Formula, Symmetry, System, Method, Remark, Result, experiment
Y2PdCd, "Fm-3m, No. 225", "wavelength: 633, thickness: 10", PBEsol, -, "b* 11; C*ab 14; solar absorptivity of a planar surface 42 %; T_vis (daylight, 10 nm thick film) 52 %; width of the hyperbolic energy window 0.00 eV; reflectance difference between polarizations at 633 nm 0 points", -
In3AsTe2Br2, P3m1, -, r2SCAN+rVV10, or more, largest principal effective mass of holes 50 mₑ, -
SiB6, R-3m, -, r²SCAN, -, atomic volume 9 Å^3/atom, SiB6 (Pm-3m): volume 10.06 Å³/atom (diffraction)
LiSnP, "P6_3mc, No. 186", -, LAK, -, calculated Eg^dir 1.80 eV, -
alpha-RbN3, I4/mcm, -, r2SCAN+rVV10, -, calculated band-gap energy 4.7 eV, -
IrBrCl2, "C2/m, No. 12", -, r2SCAN+rVV10, -, theoretical density 6.08 g/cm3; energy above the lowest-energy combination of other phases 2 meV per atom; energy of cohesion 3.56 eV/atom, -
dolomite-type barium titanium borate, -, -, PBEsol, -, magnetic moment 0.0 Bohr magnetons per atom, -
CuAu5, "P4/mmm, No. 123", -, r²SCAN, -, magnetic moment 0.0 Bohr magnetons per atom, -